| Crystal | Space group | Functional | Mean atomic volume [Å³/atom] | observed |
|---|---|---|---|---|
| monoclinic F1 O6 P2 Sb1 | C2/c, No. 15 | r²SCAN | 15.4 | - |
| tetragonal Al1 Ca1 Pt2 Si1 | P4/nmm, No. 129 | r²SCAN | 17.9 | - |
| orthorhombic potassium metaarsenite | Pbcm, No. 57 | r²SCAN | 18.0 | volume = 18.03 Å³/atom (diffraction) |
| triclinic Cr1 F5 Mg1 S1 | P-1, No. 2 | r²SCAN+U | 13.6 | - |
| trigonal Ba1 Nb1 O6 Sb1 | P-31c, No. 163 | r²SCAN | 15.8 | - |
| rhombohedral N1 Y5 | R-3m, No. 166 | r²SCAN | 27.2 | - |
| monoclinic O5 Pb3 Ti1 | P2₁, No. 4 | r²SCAN | 18.1 | - |
| monoclinic Mg2 Te3 Zn1 | Cc, No. 9 | r²SCAN+rVV10 | 31.6 | - |
| rhombohedral Ag6 F12 Sn1 | R-3, No. 148 | r²SCAN | 15.1 | - |
| monoclinic sodium metathioantimonite | - | r²SCAN | 24.4 | NaSbS2 (P-1): volume = 23.95 Å³/atom (diffraction) |
| monoclinic trivanadium tetrasulfide | C2/m, No. 12 | r²SCAN | 16.6 | volume = 15.62 Å³/atom (diffraction) |
| FeF3 | Fd-3m | r²SCAN+U | 17.4 | volume = 17.20 Å³/atom (diffraction) |
| trigonal B6 Ba1 F2 O24 Si3 Y6 | P3m1, No. 156 | r²SCAN | 10.9 | B6 Ba1 F2 O24 Si3 Y6 (P3): volume = 10.99 Å³/atom (diffraction) |
| monoclinic Fe1 Mn1 O6 Y2 | P2₁/c, No. 14 | r²SCAN+U | 11.3 | - |
| KLaTe2 | R-3m | r²SCAN+rVV10 | 38.4 | volume = 38.36 Å³/atom (diffraction) |
| monoclinic Gd1 H2 N1 O5 | P2₁, No. 4 | r²SCAN+rVV10 | 9.8 | volume = 10.11 Å³/atom (296 K, diffraction) |
| Ca2TiTaO6 | P21/m | r²SCAN+U | 11.9 | - |
| orthorhombic zirconium monogermanide | Pnma, No. 62 | r²SCAN | 18.8 | - |
| monoclinic vanadium diarsenide | C2/m, No. 12 | r²SCAN | 16.0 | - |
| SrRhGe3 | I4mm | r²SCAN | 20.1 | - |
| rhombohedral Li1 O3 U1 | R3c, No. 161 | r²SCAN+U | 12.8 | - |
| rhombohedral Ca3 La4 O9 | R3, No. 146 | r²SCAN | 17.4 | - |
| tetragonal vanadium mononitride | I4₁md, No. 109 | r²SCAN | 8.5 | VN (Fm-3m): volume = 8.82 Å³/atom (293 K, diffraction) |
| Hg4BeSe5 | I-4 | r²SCAN+rVV10 | 26.0 | - |